First-principles data

Cu2CdGeSe2S2 in C2; HSE06; computed minimum direct band gap: 1.24 eV; bandgap calculated with spin–orbit coupling (SOC): 1.21 eV
orthorhombic LiZn$_3$GaO$_5$ in No. 33; HSE06; computed minimum direct band gap: 3.25 eV; theoretical density: 5.10 g/cc; energy relative to the most stable decomposition products: 14 meV/atom
monoclinic CrVO$_2$F$_6$ in No. 8; HSE06; computed minimum direct band gap: 3.92 eV
cubic PoO$_2$ in No. 225; HSE06; computed minimum direct band gap: 4.19 eV
Ho2O2Te in I4/mmm; HSE06 (remark: 4f levels left out); computed minimum direct band gap: 2.99 eV; bandgap calculated with spin–orbit coupling (SOC): 1.57 eV
Cd4(BH4)I7 in P3m1; r2SCAN+rVV10; computed minimum direct band gap: 2.91 eV
tetragonal CaB$_2$O$_4$ in No. 82; HSE06; computed minimum direct band gap: 8.70 eV; theoretical density: 3.16 g/cc; energy relative to the most stable decomposition products: 91 meV/atom; vs lab value: CaB2O4 (calciborite, Pccn): density 2.88 g/cm³ (directly measured, natural mineral)
tetragonal Mg$_4$Po$_3$Se in No. 121; HSE06; computed minimum direct band gap: 2.01 eV; bandgap calculated with spin–orbit coupling (SOC): 1.33 eV
rhombohedral BAs in No. 166; HSE06; computed minimum direct band gap: 2.89 eV; bandgap calculated with spin–orbit coupling (SOC): 0.87 eV; vs lab value: BAs (cubic, F-43m): band gap 1.81 eV; BAs (zinc blende, F-43m): smallest direct gap 4.12 eV (300 K, spectroscopic ellipsometry)
tetragonal AcBiO$_2$Te in No. 107; HSE06; computed minimum direct band gap: 1.60 eV
monoclinic Bi$_2$ZnO$_4$ in No. 14; HSE06; computed minimum direct band gap: 3.80 eV
tetragonal Al$_4$GeSiTe$_2$ in No. 121; HSE06+D3; computed minimum direct band gap: 1.72 eV; bandgap calculated with spin–orbit coupling (SOC): 0.77 eV; theoretical density: 3.77 g/cc; energy relative to the most stable decomposition products: 55 meV/atom